| Compound | Symmetry | System | Functional | Average volume per atom [Å³/atom] | experimental value |
|---|---|---|---|---|---|
| ZrTi3Ge2 | Fmm2 | +2.4% uniaxial strain along [100] | SevenNet-0 (machine-learned potential) | 17.8 | - |
| cubic HfPbO3 | #221 | - | PET-OMAD-S (machine-learned potential) | 13.9 | HfPbO3 (Pbam): volume 14.12 Å³/atom (diffraction) |